Calculated properties

PET-MAD-S 1.6+D3(BJ) (machine-learned potential) predicts that InGa2Sb3 (I-4m2) (remark: without LO-TO splitting) has a maximum zone-center phonon frequency (no LO-TO splitting) of 216 cm-1.
PBEsol predicts that Sc2InGaN4 (R3m, rhombohedral) has a wavenumber of the lowest-lying optical phonon at the Brillouin zone centre (negative if imaginary) of 104.8 cm-1, an ε_∞ (isotropic average) of 9.902 and an orientationally averaged refractive index in the long-wavelength limit of 3.147.
r2SCAN+SOC gives LaFeGe3 (I4mm, tetragonal) a V/N of 18.8 Å3/atom. Experiment gives LaFeGe3 (I4mm) a volume of 19.01 Å³/atom (295 K, diffraction).
PBEsol predicts that FeCo4Pd (P3m1, trigonal) has a near-Fermi-level density of states (DOS, window half-width ≈ 0.2 eV) of 1.076 states/eV per atom, a spin polarization near E_F of -60.99 % and a max. atomic spin moment m_s of 2.415 Bohr magnetons.
PBEsol predicts that MgPt2In (I4/mmm) has a calculated VBM–CBM gap of 0.00 eV.
vdW-DF2 predicts that TaTiGe (I4/mmm, tetragonal) has a near-Fermi-level density of states (DOS, window half-width ≈ 0.2 eV) of 0.596 states/eV per atom.
PBEsol gives Y3AgZn2 (P-3m1, trigonal) a wavenumber of the lowest-lying optical phonon at the Brillouin zone centre (negative if imaginary) of 60.95 cm-1, a phonon-limited basal-plane resistivity at 300 K of 55.08 μΩ-cm, a phonon contribution to the c-axis resistivity at 300 K of 80.88 μΩ-cm, an e-ph coupling constant of 0.504 and an electronic MFP λ_e (T = 300 K) of 3.019 nm.
MACE-MPA-0 (machine-learned potential) predicts that Al2ZrO5 (Cmcm, orthorhombic) has a V/N of 11.6 Å3/atom.
optB88-vdW gives BaZrIr (P4/nmm, tetragonal) a near-Fermi-level density of states (DOS, window half-width ≈ 0.2 eV) of 1.002 states/eV per atom.
SCAN predicts that YAgCuIn (F-43m) has a V/N of 19.2 Å3/atom.
PBEsol gives ZrTa7 (P4/mmm) a K_0 of 186 GPa.
PBEsol predicts that TiSiO4 (titanium orthosilicate) (I-4, tetragonal) has a K_0 of 103 GPa.
LDA+U gives RuCoPbO6 (P312, trigonal) a near-Fermi-level density of states (DOS, window half-width ≈ 0.2 eV) of 0.494 states/eV per atom, a spin polarization near E_F of 11.04 % and a max. atomic spin moment m_s of 0.491 Bohr magnetons.
r²SCAN gives ordered ZnSe0.5Te0.5 (P4/mmm, tetragonal) a near-Fermi-level density of states (DOS, window half-width ≈ 0.2 eV) of 0.353 states/eV per atom and an average electron speed at the Fermi level of 5.048 10⁵ m/s.
PBEsol predicts that Y2Ag3 (I4/mmm, tetragonal) has a near-Fermi-level density of states (DOS, window half-width ≈ 0.4 eV) of 0.640 states/eV per atom and a highest phonon frequency at q = 0 for the cell used in the calculation of 164.7 cm-1.
r²SCAN gives AuAsO2 (P21/m) (-0.8% biaxial strain in the (001) plane) (remark: doubtful: this method may have relaxed the cell to another structure than the given one) a wavenumber of the lowest-lying optical phonon at the Brillouin zone centre (negative if imaginary) of 64.70 cm-1 and an ε_∞ (isotropic average) of 6.280.
HSE06 gives cubic Laves phase NbCo2 (+1% isotropic strain within the (001) plane) (remark: without LO-TO splitting) a maximum zone-center phonon frequency (no LO-TO splitting) of 379 cm-1.
HSE06 predicts that WCu5 (R32, rhombohedral) (lattice fixed to that of WPt5) has a spin polarization near E_F of 5.12 % and a max. atomic spin moment m_s of 1.711 Bohr magnetons.
r²SCAN predicts that K3NaS4O10 (Pm, monoclinic) has a highest phonon frequency at q = 0 for the cell used in the calculation of 1193 cm-1.
r²SCAN gives HfRhNiCu (Pmmm, orthorhombic) (-1.6% isotropic strain within the (001) plane) a wavenumber of the lowest-lying optical phonon at the Brillouin zone centre (negative if imaginary) of 128.1 cm-1.
rev-vdW-DF2 predicts that Ru3CN2 (Amm2) has a formation energy of 0.58 eV per atom.
rSCAN predicts that CsTcF6 (Fm-3m, cubic) has a formation energy of -2.45 eV per atom.
BLYP gives LuAu4In (Cmmm, orthorhombic) a near-Fermi-level density of states (DOS, window half-width ≈ 0.2 eV) of 0.339 states/eV per atom.
r2SCAN+D3(BJ)-ATM+SOC predicts that Cd2Hg2ZnSe5 (R3m, rhombohedral) has a formation energy of -0.55 eV per atom.